Computed values

Compound  Space group  Case  measured  Theory  Remark  Mean atomic volume [A^3/atom]
NaYAsBr  P4/mmm  -  -  CHGNet 0.3.0 (machine-learned potential)  -  25.4
TiW2NbC4  Pmm2, no. 25  -  -  PBEsol  -  10.6
Sc2Nb2AuAg  P1, no. 1  P1-type ordering  -  PET-OMat-S (machine-learned potential)  -  19.5
ordered In0.4Ga0.4Al0.2P  R3m, no. 160  -2.4% isotropic strain within the (0001) plane  -  GFN1-xTB (tight binding)  -  22.8
YGdCuO4  Cmcm, no. 63  -  -  PBEsol  -  12.3
ordered W0.5Mo0.5Al5  P312, no. 149  at a pressure of 8 GPa  -  EAM (force field)  -  15.5
ScAl3O6  Cm  -  -  MACE-MPA-0 (machine-learned potential)  -  9.9
ZrIr4Ga  F-43m, no. 216  -  -  LDA  -  15.8
WCu  R-3m  -  -  PET-OMat-S (machine-learned potential)  -  14.4
ordered Ge0.375Si0.625  C2/c, no. 15  -  -  GFN1-xTB (tight binding)  -  22.9
Ba2SbI  P3m1, no. 156  -  -  SCAN  -  52.8
Nb2CN  P4/mmm  +1.5% uniaxial strain along [100]  -  PET-OMat-S (machine-learned potential)  -  11.3
ordered Zr0.5Ti0.5O2  I-4m2, no. 119  -  -  PBEsol  -  12.8
SbSCl  Pnma, no. 62  -  -  SevenNet-0+D3(BJ) (machine-learned potential)  -  24.0
antiferrodistortive SrTiO3  -  -1% isotropic strain within the (001) plane  unstrained SrTiO3 (I4/mcm): volume = 11.84 Å³/atom (diffraction)  MACE-MPA-0+D3(BJ) (machine-learned potential)  -  11.9
wurtzite AlSb  P63mc  -1.5% uniaxial strain along [0001]  unstrained AlSb (F-43m): volume = 28.86 Å³/atom (diffraction)  revPBE+D3(BJ)  -  28.2
Mo6SbS8  R-3  +1.5% biaxial strain in the (0001) plane  -  CHGNet 0.3.0 (machine-learned potential)  -  19.4
SnMoS2Se2  P3m1, no. 156  +0.75% isotropic strain within the (0001) plane  -  rVV10  -  22.5
Hf3C2N  C2/m, no. 12  +1.5% isotropic strain within the (010) plane  -  r2SCAN  -  12.4
ordered ZnS0.5Se0.5  P3m1, no. 156  -0.75% isotropic strain within the (0001) plane  -  Stillinger-Weber (force field)  -  21.2
tetragonal AgGaS2  -  I-42d symmetry prior to optimization  volume = 21.15 Å³/atom (diffraction)  PBE+D3  -  21.4
perovskite KZnF3  -  -  volume = 13.29 Å³/atom (diffraction)  PBE  -  14.1
Cs2TlGaCl6  Fm-3m, no. 225  -  -  PBEsol  -  30.5
Na4Fe3ZnAs4  Pmm2, no. 25  +1% [100] uniaxial strain  -  PBE  -  19.1
Sb2OS2  P4/nmm  -  Sb2OS2 (P-1): volume = 22.01 Å³/atom (diffraction)  PBE+D4  -  20.1
AgSbI4  P3m1, no. 156  -  -  PBE+D3(BJ)  -  33.5
Fe2RhNi  P4/mmm, no. 123  -  -  PBE  -  12.5
Zr2Mn3P3  Ama2, no. 40  -  -  PBE  -  16.4
NbSeTe  R3m  -  -  LDA  -  23.1
rock-salt ZrP  -  at a pressure of 7.5 GPa  ZrP (Fm-3m) at ambient pressure: volume = 18.30 Å³/atom (diffraction)  optB88-vdW  -  17.8
Pb2SiC  R3m, no. 160  -  -  MACE-MPA-0 (machine-learned potential)  doubtful: it relaxed to a cell whose proportions differ from the given one's by over 8%  26.0
ordered Ba0.5Sr0.5ZrO3  Pmm2, no. 25  -  -  PBE  -  15.0